- InCd2AgSe4 (Cm), on the lattice of AgCd2GaSe4: r2SCAN meta-GGA calculated lowest direct band-gap energy E_dir 0.247 eV
- Cd8SeS3Te4 (Pm), at 2 GPa: PET-MAD-S 1.6 (machine-learned potential) volume 29.2 Å³/atom
- Fe3NiO6 (Cmmm), -3% uniaxial strain along [001]: HSE06 hybrid DFT calculated E_gap 0.00 eV
- Cu2AgRbH4 (F-43m): PET-OMat-S (machine-learned potential) (remark: without LO-TO splitting) maximum zone-center phonon frequency (no LO-TO splitting) 1908 cm-1
- ordered Si0.5Ge0.375Sn0.125 (Pmm2), +3% biaxial strain in the (010) plane: GFN1-xTB (tight binding) volume 24.9 Å³/atom
- Zn2HgMg2Te5 (I-4m2): DFT (PBEsol) m_h* (harmonic average over directions) 0.239 m_0
- SnGe3Se3Te (Pm), +2.4% biaxial strain in the (001) plane, other dimensions held: r2SCAN+rVV10 calculated E_gap 0.88 eV
- CO2-III (Cmce), at 6 GPa: r2SCAN meta-GGA m_h* (harmonic average over directions) 2.137 m_0
- GaNiCoTa (P-42m): DFT (PBEsol) crystal density 11.98 g/cc, mean nearest-neighbor separation 2.545 Å, a-axis length 5.781 Å, c 6.112 Å
- ZFO (ZnFe2O4) (Imma): r2SCAN meta-GGA polycrystalline shear wave velocity 3.577 km s⁻¹, θ_D^el 545.7 K; vs observed: ZnFe2O4 (Fd-3m): transverse speed of sound 3.743 km/s (Hill average of ultrasonic elastic constants of Li et al.), Debye temperature 518.8 K (single crystal, from elastic constants, from ultrasonic elastic constants of Watanabe et al.)
- TaZrSTe3 (P3m1): rVV10 volume 27.4 Å³/atom
- AlPtW6 (Pm-3): MACE-MPA-0 (machine-learned potential) isotropic aggregate V_P 5.272 km s⁻¹, polycrystalline shear wave velocity 2.634 km s⁻¹, θ_D^el 351.6 K
- W5Al (C2/m): HSE06 hybrid DFT calculated E_gap 0.00 eV
- IrNi4Ag (P3m1): MACE-MPA-0 (machine-learned potential) incompressibility 196 GPa
- CdBa2SeO6 (Fm-3m): DFT (PBEsol) reflectance at 589 nm 15.18 %, n(589 nm) 2.231, extinction coefficient κ (λ = 589 nm) 0.285, n(193 nm) 2.732, extinction coefficient κ (λ = 193 nm) 1.105
- CaNb2S6 (C2/m), -1% uniaxial strain along [100]: DFT-LDA calculated lowest direct band-gap energy E_dir 1.029 eV
- SnNa2MgTe4 (I-4): HSE06 hybrid DFT (remark: doubtful: it relaxed to a cell whose proportions differ from the given one's by over 8%) CBM effective mass 0.85 m_0
- MgSbF5 (Immm): DFT (PBEsol) formation energy -2.75 eV per atom
- LiLaSe2 (R-3m): DFT (PBEsol) (remark: without LO-TO splitting) maximum zone-center phonon frequency (no LO-TO splitting) 244 cm-1
- Co2Pt2GeSi3 (Pm), +3.6% shear strain between [001] and [010]: PET-OMAD-S (machine-learned potential) E_strained − E_unstrained 5.848 meV atom⁻¹, stress in shear 3.877 GPa
- Mn3Pt (P-4m2), +4.5% biaxial strain in the (100) plane: PBEsol+DMFT maximum dynamically screened moment of a d shell in the paramagnetic state 3.335 Bohr magnetons, maximum equal-time d-shell moment 3.548 Bohr magnetons
- IrCo2AgAl4 (R-3m): DFT-LDA volume 12.6 Å³/atom
- CrRaS2 (P4/nmm), spins alternating (110) planes: r2SCAN meta-GGA crystal density 5.580 g/cc, mean nearest-neighbor separation 2.646 Å
- Ga4InNaSe8 (P-42m): r2SCAN meta-GGA volume 27.4 Å³/atom